Q: What does r²SCAN give for HfMo5 (P4/mmm, no. 123)?
A: The volume is 16.4 Å³ per atom.

Task: estimate the DFT-LDA result for Hf2WGa3 (R-3m, no. 166).
Answer: density of states within about 0.2 eV of the Fermi level 0.541 states/eV per atom

Task: estimate the r²SCAN result for LaLuSbBi (Cm, no. 8).
Answer: lattice constant a 7.821 Å, lattice constant b 4.514 Å, lattice constant c 7.787 Å, density 8.262 g/cm³, mean distance to the nearest neighbour 3.139 Å and mean distance from Lu to its 6 nearest neighbours 3.109 Å

Task: estimate the GGA-PBEsol result for WSe3 (Im-3) (-1% biaxial strain in the (001) plane).
Answer: energy relative to the unstrained cell 2.845 meV/atom and mean in-plane stress, positive in tension -2.229 GPa

In the lab, NaO (P-62m) shows a volume of 12.48 Å³/atom (diffraction).
Q: What does GGA-PBEsol give for NaO (P-6m2, no. 187)?
A: The volume is 12.6 Å³ per atom.

Q: What does r²SCAN give for Rb2PbZnF6 (Fm-3m, no. 225)?
A: The hole mass (harmonic mean over directions) is 0.861 m_e.

Task: estimate the HSE result for PbZnSe2 (Cm, no. 8).
Answer: calculated smallest direct gap 2.047 eV

Q: What does HISS give for LaZnSi (P4/nmm, no. 129)?
A: The volume is 23.2 Å³ per atom.

Task: estimate the r²SCAN result for Mg2CdZnSe4 (I-42m, no. 121).
Answer: hole mass (harmonic mean over directions) 0.408 m_e

Q: What does PET-MAD-S 1.6 (machine-learned potential) give for ordered Al0.75In0.25Se (Pm-3m, no. 221) (ε_[110] = +1.6%, uniaxial)?
A: The volume is 21.4 Å³ per atom.

Q: What does HSE give for Ra2YSbO6 (Fm-3m, no. 225) (remark: doubtful)?
A: The hole mass (harmonic mean over directions) is 1.457 m_e.

Q: What does vdW-DF2 give for Mo4C3 (Cmmm, no. 65)?
A: The density of states within about 0.2 eV of the Fermi level is 0.435 states/eV per atom.